DFT results

HfTi2 [P-62m] by PBEsol => volume 18.4 Å³/atom
ordered Mg0.75Hg0.25Te [P-43m] by PBEsol => volume 33.7 Å³/atom
α-SrSiO3 [C2/c] by r2SCAN => volume 14.9 Å³/atom; vs experiment: volume 14.92 Å³/atom (293 K, diffraction)
TaC [Cmcm] by r2SCAN => volume 12.3 Å³/atom; vs experiment: TaC (Fm-3m): volume 11.04 Å³/atom (diffraction)
TeOH2 [Pca21] by rVV10 => volume 13.4 Å³/atom
YPtAuAg [I-4m2] by r2SCAN => volume 18.8 Å³/atom
Sr2LaFe2RuO9 [P-3m1] by MACE-MPA-0 (machine-learned potential) => volume 12.5 Å³/atom
Mg3PdGa2Al3 [P-62m] by SevenNet-0 (machine-learned potential) => volume 18.5 Å³/atom
IrCoCuAl3 [P4mm] by AM05 => volume 12.5 Å³/atom
ordered TiTa0.5Nb0.5Ge2As2 [I4mm] by r2SCAN => volume 16.8 Å³/atom
Hf4Pt3NiGe4 [R3m] by PBEsol => volume 18.3 Å³/atom
La3Zn3SiGe2 [R32] by r²SCAN+SOC => volume 23.0 Å³/atom
Ir10NiPt [I4/mmm] by SevenNet-0 (machine-learned potential) => volume 14.5 Å³/atom
ordered Nb0.5Ta0.5SiC2 [P3m1], -0.8% [11-20] uniaxial strain by r²SCAN+SOC => volume 12.3 Å³/atom
BiMoN3 [Cmcm], -1% (001) biaxial strain by HSE06 => volume 14.3 Å³/atom
MnAg2AuS4 [I-42m], +1% biaxial strain in the (001) plane by HSE06 => volume 22.2 Å³/atom